| crystal | space group | system | functional | result | experimental value |
|---|---|---|---|---|---|
| As4Te3 | R-3m | biaxial ε∥ = -0.8%, (0001) plane | PET-OMAD-S (machine-learned potential) | strain energy 0.802 meV/atom; average of the two in-plane principal stresses (tension taken as positive) -0.635 GPa | - |
| Ni2In-type strontium difluoride | - | 6 GPa | DFT (LDA) | average volume per atom 12 Å³/atom | SrF2 (Fm-3m) at ambient pressure: volume 15.54 Å³/atom (diffraction) |